Calculated properties

Co2Ti10N5TeI2 [P-4m2] by r²SCAN => volume 17.6 Å³ per atom
β-GeSe2 [P21/c] by HSE06+D3 => volume 27.7 Å³ per atom
Se$_{4}$Y$_{5}$Zn [I4/m] by r²SCAN => volume 24.3 Å³ per atom
Pb$_{4}$Se$_{5}$Sr [P4/mmm] by r²SCAN+rVV10 => volume 29.2 Å³ per atom
H$_{6}$IrY [R$\bar{3}$m] by r²SCAN => volume 8.6 Å³ per atom
MgBe2S3 [P-4m2] by HSE06 => volume 16.8 Å³ per atom
BiGaO$_{3}$ [R3c] by HSE06 => volume 12.2 Å³ per atom
Al$_{3}$As$_{2}$LiSi [P3m1] by r²SCAN => volume 20.5 Å³ per atom
SbICl2 [P21/m] by HSE06+D3 => volume 31.1 Å³ per atom
In$_{3}$KMg$_{3}$Na$_{2}$Pb$_{3}$Se$_{12}$ [I222] by r²SCAN => volume 25.3 Å³ per atom
Hf3NbN4 [Cmmm] by r²SCAN => volume 11.4 Å³ per atom
BeCN2 [Cmc21] by HSE06 => volume 7.5 Å³ per atom
O$_{15}$Ta$_{3}$V$_{5}$ [P$\bar{1}$] by r²SCAN+U => volume 11.0 Å³ per atom
hexagonal Gd2O3 [P-3m1] by r²SCAN => volume 14.2 Å³ per atom [experiment: Gd2O3 (Ia-3): volume = 15.70 Å³/atom (diffraction)]
Be5Se4S [I-4] by r²SCAN+rVV10 => volume 16.5 Å³ per atom
CrF$_{6}$Mo [R$\bar{3}$] by r²SCAN+U => volume 12.9 Å³ per atom
BF$_{4}$NO$_{3}$S [P1] by rev-vdW-DF2 => volume 15.2 Å³ per atom
AgHgZn [I4mm] by r²SCAN+rVV10 => volume 17.4 Å³ per atom
BHO$_{2}$ [P1] by r²SCAN => volume 6.9 Å³ per atom [experiment: BHO2 (P21/c): volume = 8.79 Å³/atom (183 K, diffraction)]
Dy$_{2}$Ge$_{6}$O$_{2}$Se$_{7}$ [P$\bar{3}$m1] by rev-vdW-DF2 => volume 20.9 Å³ per atom
InO$_{3}$Ta [Fd$\bar{3}$m] by r²SCANh => volume 14.7 Å³ per atom
Hf$_{2}$PtRh [Cmcm] by r²SCAN => volume 18.1 Å³ per atom
BF$_{7}$S [P23] by r²SCAN+rVV10 => volume 14.6 Å³ per atom [experiment: BF7S (Pnma): volume = 13.77 Å³/atom (diffraction)]
Au$_{3}$GdO$_{6}$ [P$\bar{1}$] by r²SCAN => volume 13.7 Å³ per atom